1. ordered In0.8Al0.2P (Imm2, orthorhombic), external pressure of 6 GPa: PBEsol average volume per atom 22.9 Å³ per atom
2. Zr2MoHfSi4 (Pm, monoclinic): SCAN average volume per atom 16.4 Å³ per atom
3. AgNaCl2 (R-3m): PBEsol (remark: without LO-TO splitting) top zone-centre optical mode 186 1/cm
4. pyrite-type RuO2: PBEsol average DOS within approximately ±0.4 eV of the Fermi level 0.487 states/eV per atom, total energy with respect to the rutile-type structure 43.80 meV per atom
5. cotunnite-type CaF2: LDA reciprocal of the direction-averaged inverse hole effective mass 2.216 m₀
6. 1T-SnSe2 (P-3m1): HSE06 calculated E_g^dir 1.374 eV [observed: smallest direct gap = 1.62 eV (optical measurement)]
7. K4AgAuBi2 (C2/m): LDA (VWN) reciprocal of the direction-averaged inverse hole effective mass 1.096 m₀
8. ordered In0.5Ga0.5Se (R3m, rhombohedral), external pressure of 6 GPa: LDA average volume per atom 22.7 Å³ per atom
9. ordered Ga0.6Al0.4As0.8P0.2 (R3m, rhombohedral): r2SCAN+D4 CBM effective mass 0.13 m₀
10. TiTaNb2N4 (P3m1, trigonal), +1.5% equibiaxial strain in (0001): r2SCAN+D3(BJ) average volume per atom 10.5 Å³ per atom
11. Pb2FeO3 (Immm, orthorhombic): PBE magnetic moment 0.52 μ_B/atom
12. ThTi2O6 (C2/c, monoclinic), [010] axis strained by +1%, remaining dimensions unchanged: PBEsol (remark: doubtful) reciprocal of the direction-averaged inverse hole effective mass 2.250 m₀
13. BaSrZrPbO6 (F-43m, cubic): SCAN (remark: doubtful) reciprocal of the direction-averaged inverse hole effective mass 1.304 m₀
14. MoSSe (P63mc, hexagonal), [1-100] axis strained uniaxially by +0.8%: TASK reciprocal of the direction-averaged inverse hole effective mass 0.697 m₀
15. Ag2PdO2 (Immm, orthorhombic), +2.4% equibiaxial strain in (001): PBE lattice constant a 3.118 Å, b-axis lattice constant 4.675 Å, unit-cell edge length c 9.927 Å, D_calc 8.129 g/cm^3, average distance from each atom to its closest neighbor 2.177 Å, shortest Pd–X distance (X in the first shell) 2.070 Å [observed: Ag2PdO2 (Immm): a = 3.008 Å (X-ray powder diffraction, on the paper's own axes)]
16. GeRuSe4 (Cmmm, orthorhombic): PBE average DOS within approximately ±0.4 eV of the Fermi level 0.850 states/eV per atom
17. CoAgSi2 (Pmn21): PBEsol maximum first-shell bond length around silver 2.989 Å
18. Mg14WGa (Amm2, orthorhombic): PBEsol D_calc 2.992 g/cm^3, average distance from each atom to its closest neighbor 2.985 Å, lattice constant a 10.05 Å, b-axis lattice constant 6.089 Å, unit-cell edge length c 10.77 Å, W-site bond length averaged over the 12 nearest neighbours 3.010 Å
19. Se (P3121), +2.4% shear strain between [0001] and [11-20]: MACE-MPA-0+D3(BJ) (machine-learned potential) (remark: doubtful: it relaxed to a cell whose proportions differ from the given one's by over 8%) E(ε) − E(0) 0.550 meV per atom, shearing stress 0.251 GPa
20. CaMn2Sb2 (P-3m1, trigonal), external pressure of 6 GPa: PET-OMat-S (machine-learned potential) average volume per atom 21.6 Å³ per atom
21. Co5Al2Cu (P3m1): r2SCAN average DOS within approximately ±0.2 eV of the Fermi level 0.666 states/eV per atom, spin polarisation of the electronic states near the Fermi level -54.53 %, maximum local spin moment 1.918 Bohr magnetons
22. Ba3VP3 (P21/c): PBE E_f -0.91 eV atom⁻¹
23. Pb2F3Cl (R3m, rhombohedral): r2SCAN calculated E_g^dir 4.468 eV
24. Cu2SbCl (P3m1): LDA average volume per atom 20.9 Å³ per atom
25. ZrWCu6 (Pmm2): MACE-MPA-0 (machine-learned potential) shear modulus (VRH average) 46.09 GPa, Hill Young's modulus E_H 125.8 GPa
26. CdTe, [111] axis strained uniaxially by -0.5%: PET-OMAD-S+D3(BJ) (machine-learned potential) E(ε) − E(0) 0.144 meV per atom, stress along the uniaxial loading direction (positive for tension) -0.256 GPa
27. HfN (P63/mmc, hexagonal): PBEsol (remark: doubtful: the k-mesh, or the interpolation on it, may be too coarse) average DOS within approximately ±0.2 eV of the Fermi level 0.258 states/eV per atom, Fermi-surface average of v_F 5.294 10⁵ m/s
28. ordered Cd0.625Zn0.375S0.5Se0.5 (Cm, monoclinic): LDA (remark: doubtful: it includes the strain energy of another functional's geometry) E_f -0.61 eV atom⁻¹
29. YFe3 (R-3m, rhombohedral), -0.8% equibiaxial strain in (0001): PBE magnetic moment 1.35 μ_B/atom [observed: unstrained YFe3 (R-3m): saturation moment per atom = 1.25 μB]
30. cubic BaTiO3 (Pm-3m), at 4 GPa: PW91 average volume per atom 12.7 Å³ per atom [observed: BaTiO3 (Pm-3m) at ambient pressure: volume = 12.86 Å³/atom (diffraction)]
31. RhAl (Pm-3m, cubic), keeping the NiAl lattice: PBE average DOS within approximately ±0.2 eV of the Fermi level 0.222 states/eV per atom, Fermi-surface average of v_F 6.452 10⁵ m/s
32. CdCuO2 (P4/mmm, tetragonal): LDA Fermi-surface average of v_F 5.989 10⁵ m/s